Computed values

Calculations on monoclinic I [P2/c] (+1% isotropic strain within the (001) plane) with rVV10 (remark: without LO-TO splitting) yield a highest zone-center phonon of 140 cm⁻¹. In experiments on unstrained I (Cmce), the highest zone-centre phonon is 189.7 cm⁻¹ (Raman spectroscopy).
Calculations on tetragonal PbInIr₂ [P4/mmm] (with the lattice vectors of Ir₂InGa) with HSE06 hybrid DFT yield a calculated band gap of 0.00 eV.
Calculations on BaPdTe2O6 [C2/c] with DFT (PBEsol) yield a volume of 17.8 Å³ per atom.
Calculations on rhombohedral Bi₂Ca₃Ba₃SbH₃ [R32] (P = 2 GPa) with HSE06 hybrid DFT yield a lowest optical phonon at the zone centre (negative if imaginary) of 42.79 cm⁻¹.
With PET-OMAD-S (machine-learned potential), we obtain for tetragonal Pb₃GeO₈ [P4̄m2] a volume of 14.8 Å³ per atom.
Calculations on Sr2TeBr2 [R-3m] (+0.75% uniaxial strain along [0001]) with rev-vdW-DF2 (remark: without LO-TO splitting) yield a highest zone-center phonon of 159 cm⁻¹.
With DFT (PBEsol), we obtain for trigonal TiSn₂O₄ [P3̄m1] a volume of 16.6 Å³ per atom.
Calculations on HfAgZnIn [P4mm] with DFT (PBEsol) yield a volume of 18.1 Å³ per atom.
Calculations on tetragonal Fe₂CrCSn [P4/mmm] (uniaxial strain ∥ [001]: -3%) with HSE06 hybrid DFT (remark: doubtful; without LO-TO splitting) yield a highest zone-center phonon of 619 cm⁻¹.
With DFT (PBEsol), we obtain for Ti3VSi4 [Pmmm] a formation energy of -0.55 eV per atom.
Calculations on hexagonal SnZr₆Al [P6̄m2] with DFT (PBEsol) yield a density of 6.856 g/cm³, a mean distance to the nearest neighbour of 3.048 Å, a lattice constant a of 6.170 Å, a lattice constant c of 5.092 Å and a mean distance from the Al site to its 12 nearest neighbours of 3.086 Å.
With r2SCAN+D3(BJ), we obtain for Au2AgZn [R-3m] (remark: without LO-TO splitting) a highest zone-center phonon of 203 cm⁻¹.
Calculations on tetragonal MoNbZr [I4mm] with r2SCAN-L yield a volume of 18.8 Å³ per atom.
Calculations on trigonal AlGa₂Ni₂ [P3̄m1] with DFT (PBEsol) yield a density of states within about 0.2 eV of the Fermi level of 0.267 states/eV per atom, a Drude plasma energy (mean over directions) of 5.563 eV, a Drude plasma energy (in the basal plane) of 5.802 eV, a Drude plasma energy (along c) of 5.050 eV, a resistivity times mean free path, ρλ (mean over directions) of 12.95 10⁻¹⁶ Ω m² and a resistivity times mean free path, ρλ (in the basal plane) of 12.03 10⁻¹⁶ Ω m².
Calculations on MgRuCoSi [F-43m] with DFT (PBEsol) yield an elastic constant C44 of 91.16 GPa, a Drude plasma energy (mean over directions) of 5.530 eV, a resistivity times mean free path, ρλ (mean over directions) of 10.02 10⁻¹⁶ Ω m², a Poisson's ratio (Hill average) of 0.290, a longitudinal speed of sound in a polycrystal of 6.694 km/s and a transverse speed of sound in a polycrystal of 3.641 km/s.
Calculations on trigonal Mo₂VS₃Se₃ [P3m1] with rVV10 yield a calculated band gap of 0.00 eV.
Calculations on trigonal AlIn₅As₆ [P3m1] (uniaxial strain ∥ [11̄00]: -2.25%) with DFT (PBEsol) (remark: without LO-TO splitting) yield a highest zone-center phonon of 346 cm⁻¹.
Calculations on orthorhombic RuZr₂Si₂ [Immm] with HSE06 hybrid DFT yield a density of states within about 0.2 eV of the Fermi level of 0.425 states/eV per atom.
With PBEsol+D3, we obtain for monoclinic Al₂P₂SeS₅ [Cm] (remark: doubtful: it includes the strain energy of another functional's geometry) an energy of mixing from AlPSe3 and AlPS3 in the C2/m structure of 17.04 meV/atom.
With r2SCAN meta-GGA, we obtain for orthorhombic VW₂Si₂Ge [Cmmm] (with the lattice vectors of Ti₂VSi₂Ge) a mean distance to the nearest neighbour of 2.542 Å and a mean distance from the W site to its 12 nearest neighbours of 2.772 Å.
With r2SCAN meta-GGA, we obtain for CrAlF6 [R-3] (remark: doubtful) a hole mass (harmonic mean over directions) of 5.414 m_e.
Calculations on rhombohedral PtPdBr₆ [R3̄] with rev-vdW-DF2 yield a calculated band gap of 0.00 eV.
Calculations on tetragonal Al₄AsSb₃ [I4̄2m] with PET-OMat-S (machine-learned potential) yield an elastic constant C44 of 39.66 GPa, a highest zone-centre vibration of the computed cell of 339.2 cm⁻¹, a Poisson's ratio (Hill average) of 0.255, a Vickers hardness (empirical estimate) of 4.618 GPa, a longitudinal speed of sound in a polycrystal of 4.817 km/s and a transverse speed of sound in a polycrystal of 2.764 km/s.
Calculations on rhombohedral AcKSeTe [R3m] with DFT-LDA yield a calculated band gap of 1.89 eV.